Calculated properties

| Compound | Space group | Case | measured | Functional | Remark | Result |
|---|---|---|---|---|---|---|
| WNi3Pd | Cm | - | - | SevenNet-0 (machine-learned potential) | doubtful: it relaxed to a cell whose proportions differ from the given one's by over 8% | incompressibility 241 GPa |
| InRuBa2O6 | Fm-3m | - | - | PBEsol | not the ground state; doubtful: the gap is so narrow that the bands may be inverted | directionally averaged hole effective mass (harmonic mean) 2.025 m_0 |
| WReSe3Te | P3m1 | - | - | r²SCAN+D3(BJ) | - | ρ 9.539 g cm⁻³; average nearest-neighbour interatomic distance 2.551 Å; length of lattice vector a 3.317 Å; c 13.42 Å; average of the 6 shortest interatomic distances from the Re site 2.613 Å |
| PbCd3Se2S2 | C2 | +4.5% shear strain between [001] and [010] | - | PBEsol+D3(BJ) | - | computed E_g (direct) 1.840 eV |
| Ga2BaO4 | Fd-3m | - | - | r²SCAN+D4 | - | average ε_∞ 4.149; static refractive index n(0) averaged over directions 2.037; optical birefringence (extraordinary minus ordinary) 0.000 |
| beta-ZrSi | Cmcm | +2% biaxial strain in the (010) plane | - | HISS | - | frequency of the lowest Γ-point optical mode (negative values denote imaginary frequencies) 149.4 cm-1 |
| Mg3BN3 | P4/mmm | - | - | MACE-MPA-0 (machine-learned potential) | - | frequency of the lowest Γ-point optical mode (negative values denote imaginary frequencies) 131.8 cm-1 |
| LiBeAs | P63mc | - | - | r2SCAN | - | directionally averaged hole effective mass (harmonic mean) 0.231 m_0 |
| CuMoTi | P4/nmm | (100) biaxial strain, ε = +0.75% | - | PBEsol | - | λ_ep 0.260; average distance an electron travels between collisions at 300 K 9.863 nm |
| ZnAgSr2 | Fm-3m | - | - | PBEsol | - | second-order elastic constant C44 20.44 GPa; direction-averaged Drude plasma frequency 5.121 eV; ρ_0λ averaged over transport directions 11.79 10⁻¹⁶ Ω m²; ν (Hill average) 0.264; polycrystalline longitudinal sound velocity 3.253 km s⁻¹; S-wave velocity of the polycrystalline material 1.843 km s⁻¹ |
| MnAl | Pm-3m | +1.6% biaxial strain in the (110) plane | - | LDA | - | atomic volume 12.2 Å3/atom |
| Li2SiS3 | Cc | - | - | PBEsol | - | static dielectric constant 7.1 |
| AgRbO2 | Pmmm | using the KAgO2 cell parameters | - | r²SCAN0 | - | computed E_g (direct) 3.954 eV |
| TlKS3 | Cmc2_1 | [001], [010] shear strain component = +1.12% | - | PBEsol | - | energy relative to the unstrained structure 0.088 meV per atom; τ 0.100 GPa |
| V2HfC2 | R-3m | - | - | HSE06 | - | atomic volume 11.4 Å3/atom |
| ScK2CsP2O8 | P-3m1 | uniaxial [11-20] strain of +2.4% | - | HSE06 | - | computed E_gap 5.98 eV |
| AlCuF6 | R-3 | - | - | PBEsol | - | incompressibility 50 GPa |
| CsH2As | C2 | - | - | PBEsol | - | frequency of the lowest Γ-point optical mode (negative values denote imaginary frequencies) 52.03 cm-1; average ε_∞ 4.574; static refractive index n(0) averaged over directions 2.139 |
| NiPt2Co | P4/mmm | - | - | MS0 | doubtful: the cell isn't fully relaxed | N(E) within ~0.2 eV of E_F 0.908 states/eV per atom; mean Fermi velocity ⟨v_F⟩ 3.446 10⁵ m/s; spin polarization near the Fermi level -63.02 %; largest atomic spin magnetic moment 2.206 Bohr magnetons |
| Rh2OsTa | P4/mmm | - | - | HSE06 | doubtful: differences from other cells or methods may come from unequal k-meshes, smearings or other settings; without LO-TO splitting | maximum zone-center phonon frequency (no LO-TO splitting) 234 cm-1 |
| ZnGeN2 | R-3m | (10-10) biaxial strain, ε = +1% | unstrained ZnGeN2 (orthorhombic, Pna21): band gap = 3.3 eV (direct) | BLYP | - | computed E_gap 0.60 eV |
| CuPdLa2 | Fm-3m | - | - | BEEF-vdW | - | enthalpy of formation -0.48 eV atom⁻¹ |
| AuAgO2 | Pmmm | - | - | PBEsol | - | atomic volume 14.7 Å3/atom |
| Ni2PtCo5 | I4/mmm | - | - | PET-OMat-S (machine-learned potential) | - | S-wave velocity of the polycrystalline material 3.021 km s⁻¹; θ_D from the mean sound velocity 443.1 K |
| GaAlSb2 | R3m | - | - | PET-OMat-S (machine-learned potential) | - | frequency of the lowest Γ-point optical mode (negative values denote imaginary frequencies) 40.08 cm-1 |
| YScO4 | Cm | +1% biaxial strain in the (010) plane | - | r2SCAN | - | frequency of the lowest Γ-point optical mode (negative values denote imaginary frequencies) 163.9 cm-1; average ε_∞ 4.187; static refractive index n(0) averaged over directions 2.046 |
| wurtzite CdTe | P63mc | +4.5% shear strain between [11-20] and [1-100] | CdTe (wurtzite, P63mc): band gap = 1.53 eV (nanostructure, micro-photoluminescence) | HSE06 | - | computed E_g (direct) 1.444 eV; energy relative to the unstrained structure 3.107 meV per atom; τ 0.628 GPa |
| Nb2ZrYGe2 | P4mm | - | - | SCAN | - | enthalpy of formation -0.73 eV atom⁻¹ |
| CaSrBa2S4 | P2/m | - | - | MS-B86bl | - | enthalpy of formation -2.14 eV atom⁻¹ |
| Pb3SSe2 | C2/c | - | - | LDA | - | atomic volume 26.2 Å3/atom |
| SnZrBa2O6 | Fm-3m | under an applied pressure of 1.5 GPa | - | PBEsol | - | atomic volume 14.1 Å3/atom |
| SrSeO4 | I41/a | -1.5% biaxial strain in the (001) plane | - | PET-MAD-S 1.6 (machine-learned potential) | - | energy relative to the unstrained structure 3.145 meV per atom; average of the two in-plane principal stresses (tension taken as positive) -2.504 GPa |